Q: What does r2SCAN+rVV10 give for orthorhombic sodium ytterbium cadmium antimonide (Na₂YbCdSb₂) (No. 26)?
A: The computed minimum direct band gap is 0.10 eV and the computed SOC-corrected band gap is 0.00 eV.

Q: What does GW (G0W0 from r2SCAN) give for Sr5Ta4O15 (P-3m1)?
A: The computed minimum direct band gap is 5.20 eV, the quasiparticle weight at the valence band maximum is 0.77, the CBM quasiparticle weight Z is 0.82, the computed SOC-corrected band gap is 5.04 eV and the computed smallest direct gap including spin–orbit coupling (SOC) is 5.07 eV.
As measured, Sr5Ta4O15 (P-3m1) has a band gap of 4.75 eV (hexagonal, powder) and a band gap of 4.75 eV (powder).

Q: What does HSE give for α-Al₂B₂O₇Rb₂?
A: The computed minimum direct band gap is 6.08 eV and the computed SOC-corrected band gap is 6.04 eV.

Task: estimate the HSE result for Zn2PCl (I-42d).
Answer: computed minimum direct band gap 3.08 eV and computed SOC-corrected band gap 2.95 eV

Q: What does HSE give for AgZnF4 (P21/c)?
A: The computed minimum direct band gap is 2.78 eV.

Task: estimate the HSE result for monoclinic sodium manganese plutonium sulfide (Na₂MnPuS₄) (No. 10).
Answer: computed minimum direct band gap 1.33 eV

Task: estimate the r²SCAN result for rhombohedral Ba₃LiO₆Sb (No. 167).
Answer: computed minimum direct band gap 4.15 eV and computed SOC-corrected band gap 3.94 eV

Task: estimate the HSE result for trigonal thorium silver phosphide (ThAg₂P₂) (No. 164).
Answer: computed minimum direct band gap 1.80 eV, computed SOC-corrected band gap 1.34 eV and computed smallest direct gap including spin–orbit coupling (SOC) 1.78 eV

Task: estimate the HSE result for tetragonal AgAsNa₂S₄ (No. 82).
Answer: computed minimum direct band gap 2.14 eV and computed SOC-corrected band gap 2.13 eV

Q: What does HSE give for triclinic Ca₄Fe₃MnO₃₀Si₁₀ (No. 1)?
A: The computed minimum direct band gap is 2.23 eV.

Q: What does HSE give for monoclinic sodium scandium plutonium telluride (Na₃ScPu₂Te₆) (No. 12)?
A: The computed minimum direct band gap is 1.82 eV.

Q: What does HSE give for C6H16CaN14O10 (P-1)?
A: The computed minimum direct band gap is 2.32 eV and the computed SOC-corrected band gap is 2.29 eV.

Q: What does HSE give for triclinic CaF₇P (No. 2)?
A: The computed minimum direct band gap is 9.77 eV and the computed SOC-corrected band gap is 9.77 eV.

Task: estimate the HSE result for triclinic C₁₉H₁₆F₄O (No. 2).
Answer: computed minimum direct band gap 3.57 eV and computed SOC-corrected band gap 3.47 eV

Task: estimate the r2SCAN+rVV10 result for rhombohedral potassium copper telluride (K₃CuTe₂) (No. 167).
Answer: computed minimum direct band gap 2.52 eV and computed SOC-corrected band gap 2.22 eV

Q: What does r²SCAN give for monoclinic strontium indium iridium oxide (Sr₂InIrO₆) (No. 12)?
A: The computed minimum direct band gap is 0.22 eV and the computed SOC-corrected band gap is 0.20 eV.